Calculated properties

crystal; space group; system; theory; remark; result; experiment
Fe2PtNi; P3m1; -; PW91; doubtful: it includes the strain energy of another functional's geometry; E_f 0.0 eV/atom; -
K3NaTe2O6; P-3; -; DFT (PBE); -; calculated energy gap 3.5 eV; -
cassiterite (SnO2); -; +1.5% equibiaxial strain in (110), other strain components zero; r2SCAN meta-GGA; without LO-TO splitting; maximum zone-center phonon frequency (no LO-TO splitting) 732 cm-1; unstrained SnO2 (rutile, P42/mnm): highest zone-centre phonon 779.5 cm⁻¹ (powder, 80 K, Raman spectroscopy)
CoSi2; P6/mmm; -; r2SCAN meta-GGA; -; "DOS near EF (about ±0.2 eV) 0.895 states/eV per atom; degree of spin polarisation around EF -61.92 %"; -
InGaAlP3; P3m1; -; GFN1-xTB (tight binding); -; bulk modulus 71 GPa; -
ReSTe; P-6m2; -; r2SCAN meta-GGA; -; "total density of states (TDOS) at EF 0.579 states/eV per atom; degree of spin polarisation around EF 21.62 %; max. atomic spin moment ms 0.755 Bohr magnetons"; -
HfSi; Cmmm; -; DFT-LDA; -; "DOS near EF (about ±0.2 eV) 0.421 states/eV per atom; mean magnitude of the group velocity on the Fermi surface 5.334 10⁵ m/s"; -
Ti2Ta2Ru5Ni; P4mm; on the lattice of Ti2Ta2Co5Ni; DFT-LDA; -; DOS near EF (about ±0.2 eV) 0.687 states/eV per atom; -
ordered InSe0.75S0.25; Pm; -; PBE+D3(BJ); -; "hole effective mass mh* harmonically averaged over directions 0.129 m₀; G_VRH 15.05 GPa; Hill-averaged Young's modulus 38.20 GPa; VRH Poisson's ratio 0.269"; -
Hf2SSe3; -; sheet, +3% biaxial strain in its plane; DFT (PBE); -; "average distance from each atom to its closest neighbor 2.654 Å; z_max − z_min of the atomic positions 3.155 Å; minimum first-shell distance around S 2.577 Å; maximum distance from S to its first-shell neighbors 2.581 Å"; -
Ga2AlBSb4; Cm; -; MACE-MPA-0 (machine-learned potential); without LO-TO splitting; maximum zone-center phonon frequency (no LO-TO splitting) 421 cm-1; -
Cu7Zn; P2/m; -0.8% (001) biaxial strain; PBE+D3(BJ); -; total density of states (TDOS) at EF 0.297 states/eV per atom; -
Sn7C; P-43m; -4.5% (001) biaxial strain; DFT (PBE); -; "ρ 5.867 g/cm³; average distance from each atom to its closest neighbor 2.502 Å; minimum first-shell distance around C 2.293 Å; maximum distance from C to its first-shell neighbors 2.293 Å; ε⊥ (normal to the (001) plane) 6.151 %"; -
Li2InSn; Fm-3m; at a pressure of 8 GPa; r2SCAN meta-GGA; -; DOS near EF (about ±0.2 eV) 0.217 states/eV per atom; -
CoRhAl; P3m1; -; RPBE; -; "DOS near EF (about ±0.2 eV) 0.892 states/eV per atom; mean magnitude of the group velocity on the Fermi surface 2.960 10⁵ m/s; degree of spin polarisation around EF -39.43 %; max. atomic spin moment ms 1.051 Bohr magnetons"; -
AgPd2AuIn2; P3m1; -; MACE-MPA-0 (machine-learned potential); -; E_f -0.3 eV/atom; -